Compound & Space group & System & Functional & Result & expt. \\
\hline
orthorhombic AuLuSe$_2$ & Pnnm & - & r2SCAN+rVV10 & volume 24 Å3/atom & - \\
orthorhombic In$_2$AuAsTe$_2$ & C222 & - & r2SCAN+rVV10 & incompressibility 29 GPa & - \\
KMnCl3 & Pm-3m & - & r2SCAN+U & theoretical density 2.62 g/cm^3 & KMnCl3 (tetragonal perovskite): density = 2.67 g/cm³ (flotation in toluene) \\
trigonal LuLi$_3$F$_6$ & P$\bar{3}$1c & - & DFT-r2SCAN & E$_f$ -3.6 eV per atom & - \\
hexagonal MgKP & P$\bar{6}$m2 & - & DFT-r2SCAN & magnetization M 0.0 μB/atom & - \\
GdCo3Ni2 & P6/mmm & - & DFT-r2SCAN & volume 14 Å3/atom & - \\
hexagonal LaNaS$_2$ & P6$_3$mc & - & r2SCAN+rVV10 & calculated band gap 3.0 eV & - \\
monoclinic BiAgTe$_2$ & P2/m & - & r2SCAN+rVV10 & modulus of rigidity (G) 12.3 GPa; elastic modulus 33.7 GPa & - \\
rhombohedral MnNaO$_2$ & R$\bar{3}$ & - & r2SCAN+U & E$_f$ -1.9 eV per atom & - \\
rhombohedral HfBaSb$_2$ & R$\bar{3}$m & - & DFT-HSE06 & volume 32 Å3/atom & - \\
orthorhombic TcI$_3$ & Pmmn & - & DFT-r2SCAN & maximum magnetic moment on an individual atom 1.29 μ_B; net magnetization 0.00 T; energy of the lowest non-ferromagnetic order relative to the ferromagnetic state -63 meV per magnetic atom & - \\
trigonal MnMgSrN$_2$ & P$\bar{3}$m1 & - & DFT-r2SCAN & calculated band gap 0.4 eV & - \\
orthorhombic AlSCl & Pca2$_1$ & - & DFT-HSE06 & calculated band gap 5.7 eV & - \\
rhombohedral Rh$_3$Ni$_6$CaLi$_2$ & R$\bar{3}$m & - & DFT-PBE & E$_f$ 0.0 eV per atom & - \\
chromatite (CrCaO$_4$) & - & - & DFT-HSE06 & calculated lowest direct bandgap 3.70 eV & - \\
tetragonal MgB$_2$H$_8$ & P4$_2$nm & - & AFQMC on cohesion (with the RPA's size correction) & AFQMC cohesive energy 3.17 eV per atom; correlation share of E$_{coh}$ 22 % & - \\
triclinic LiKP$_2$S$_6$ & P1 & - & DFT-HSE06 & calculated lowest direct bandgap 3.67 eV & - \\
hexagonal Li$_3$OF & P6$_3$/mmc & - & DFT-r2SCAN & calculated band gap 5.1 eV & - \\
cubic ScYF$_6$ & Fm$\bar{3}$m & - & DFT-r2SCAN & theoretical density 2.79 g/cm^3; signed distance to the hull of all other phases (positive above) 53 meV atom⁻¹; cohesion energy 6.00 eV per atom & - \\
CaPoF6 & P-1 & - & DFT-HSE06 & volume 14 Å3/atom & - \\
hexagonal BeMgF$_4$ & P6$_2$22 & - & DFT-HSE06 & calculated lowest direct bandgap 9.35 eV & - \\
SrYFe2O5 & P4/mmm & - & DFT-r2SCAN & maximum magnetic moment on an individual atom 3.53 μ_B; net magnetization 0.00 T; energy of the lowest non-ferromagnetic order relative to the ferromagnetic state -189 meV per magnetic atom & - \\
tetragonal ThLiSi & I4/mmm & no spin & DFT-r2SCAN & modulus of rigidity (G) 36 GPa; elastic modulus 83 GPa & - \\
monoclinic LiMnO2 & C2/m & - & DFT-PBE & E$_f$ -1.9 eV per atom & LiMnO2 (Pmmn): formation enthalpy = -839.4 kJ/mol, or -2.175 eV/atom (powder, 300 K) \\